{"compound": "Lu2UO6(110)", "space_group": "Immm", "method": "DFT (r2SCAN)", "ionization energy [eV]": 6.60}
{"compound": "MgCdSi2P4", "space_group": "I-4", "method": "DFT (r2SCAN)", "density [g/cm³]": 3.13, "energy above competing phases [meV/atom]": -2, "cohesive energy [eV/atom]": 3.62}
{"compound": "kotoite-type Ni3(BO3)2", "method": "DFT (r2SCAN)", "volume [Å³/atom]": 9.0, "lab value": "volume 9.07 Å³/atom (diffraction)"}
{"compound": "Ruddlesden–Popper Sr3Sn2O7", "space_group": "Cmc21", "method": "DFT (r2SCAN)", "density [g/cm³]": 5.96, "energy above competing phases [meV/atom]": 0, "cohesive energy [eV/atom]": 5.23}
{"compound": "Sc3Mg2Pd3", "space_group": "P4mm", "method": "DFT (r2SCAN)", "volume [Å³/atom]": 18.7}
{"compound": "β-HgCrO4", "method": "DFT (r2SCAN)", "density [g/cm³]": 5.84, "energy above competing phases [meV/atom]": -20, "cohesive energy [eV/atom]": 3.87, "lab value": "HgCrO4 (monoclinic): density 6.06 g/cm³ (298 K)"}
{"compound": "Sc9Ni5Ge8", "space_group": "Immm", "method": "DFT (r2SCAN)", "energy of formation [eV/atom]": -0.82}
{"compound": "Zr6C2N", "space_group": "C2/m", "system": "spin-orbit: if heavy", "method": "r2SCAN with the coupling to phonons", "Sommerfeld coefficient γ in r2SCAN, with any correction for spin-orbit coupling [mJ/(mol K²)]": 25.90}
{"compound": "Ca2ZrO4", "space_group": "Pbam", "method": "r2SCAN with the gap of HSE06, with independent particles", "film's extinction coefficient k at 365 nm": 0.00, "film's refractive index n at 365 nm": 2.00}
{"compound": "BaCo2(PO4)2", "space_group": "P-3", "system": "gap: own, wavelength: 589, thickness: 500", "method": "r2SCAN+U with independent particles and r2SCAN+U's gap, where absorption reaches 1 per μm", "remark": "by direct transitions alone, 0.10 eV above the indirect gap", "photon energy at which absorption reaches 1 per μm [eV]": 4.11}
{"compound": "Sc5Co2(311)", "space_group": "C2/c", "system": "treated as non-magnetic", "method": "DFT (r2SCAN)", "surface energy [J/m2]": 1.37}
{"compound": "Ba2TiS4", "space_group": "Pnma", "method": "MPB, on r2SCAN+rVV10 with the gap of HSE06", "shortest wavelength at which a waveguide's dispersion is anomalous [nm]": 794}
{"compound": "Sc3MoN4", "space_group": "P-1", "system": "temperature: 300, grain: 20", "method": "DFT (r2SCAN)", "remark": "without scattering by electrons", "lattice thermal conductivity in its best direction at 300 K by the Boltzmann equation in r2SCAN [W/(m K)]": 23.11, "mean lattice thermal conductivity with one isotope of each element at 300 K by the Boltzmann equation in r2SCAN [W/(m K)]": 20.88, "lattice thermal conductivity along a at 300 K by the Boltzmann equation in r2SCAN [W/(m K)]": 23.07, "lattice thermal conductivity along b at 300 K by the Boltzmann equation in r2SCAN [W/(m K)]": 20.16, "lattice thermal conductivity along c at 300 K by the Boltzmann equation in r2SCAN [W/(m K)]": 17.82}
{"compound": "chalcopyrite LiGaTe2", "space_group": "I-42d", "method": "r2SCANh", "energy of formation [eV/atom]": -0.78}
{"compound": "Y4IrTe", "space_group": "Pnma", "system": "(203) surface", "method": "DFT (r2SCAN)", "work function [eV]": 3.14}
{"compound": "HoSeF", "space_group": "Pnma", "method": "perturbation theory for the Raman spectrum (r2SCAN, on rev-vdW-DF2's modes)", "share of the strongest Raman line in the spectrum's area [%]": 26}
{"compound": "KNO2", "space_group": "Cm", "method": "rev-vdW-DF2", "density [g/cm³]": 1.93, "energy above competing phases [meV/atom]": 1, "lab value": "density 1.915 g/cm³ (monoclinic)"}
{"compound": "Sr2Pd3Sb4", "space_group": "I4/mmm", "method": "DFT (r2SCAN)", "volume [Å³/atom]": 25.1}
{"compound": "LiLaTe2", "space_group": "R-3m", "method": "DFT (r2SCAN)", "calculated band gap [eV]": 1.51}
{"compound": "rock-salt BaO", "space_group": "Fm-3m", "method": "a fit to the RPA's screening (on r2SCAN's bands)", "inverse range of the screening [Å⁻¹]": 1.34}
{"compound": "Mg2VN3", "space_group": "Cmc21", "method": "r2SCAN+rVV10", "bulk modulus [GPa]": 135}
{"compound": "Ta2NbAu2", "space_group": "I4/mmm", "method": "DFT (r2SCAN)", "density [g/cm³]": 16.03, "energy above competing phases [meV/atom]": -1, "cohesive energy [eV/atom]": 6.02, "states at Fermi level [per eV per atom]": 0.63}
{"compound": "(C2H7ON4)(C2N3)", "space_group": "C2/c", "method": "r2SCAN+rVV10", "calculated band gap [eV]": 4.63}
{"compound": "BaAl2O(BO3)2", "space_group": "R32", "method": "DFT (r2SCAN)", "density [g/cm³]": 3.02, "energy above competing phases [meV/atom]": 18, "cohesive energy [eV/atom]": 6.52}
{"compound": "MgZnSeS", "space_group": "P3m1", "method": "r2SCAN+rVV10", "shear modulus [GPa]": 23, "Young's modulus [GPa]": 61}
{"compound": "FeSiB", "space_group": "Cmcm", "method": "r2SCAN, Reuss's bound at 300 K", "Reuss bulk modulus at 300 K by r2SCAN [GPa]": 151.1}
{"compound": "KC3O5N4H", "space_group": "P-1", "method": "hybrid DFT (HSE06)", "calculated least direct gap [eV]": 3.81}
{"compound": "BaMn6O12", "space_group": "C2/m", "method": "DFT (r2SCAN)", "bulk modulus [GPa]": 145}
{"compound": "CsAsCl4", "space_group": "P21", "method": "DFT (r2SCAN)", "net moment [μB/atom]": 0.00}
{"compound": "GePN3(100)", "space_group": "P21", "method": "DFT (r2SCAN)", "surface energy [J/m2]": 1.36}
{"compound": "Y2TeS2", "space_group": "P-3m1", "method": "HSE06+D3", "calculated least direct gap [eV]": 2.78, "calculated band gap with spin-orbit coupling [eV]": 2.28, "density [g/cm³]": 4.86, "energy above competing phases [meV/atom]": 33}
{"compound": "Zr4Zn2O(100)", "space_group": "Fd-3m", "method": "DFT (r2SCAN)", "surface energy [J/m2]": 1.85}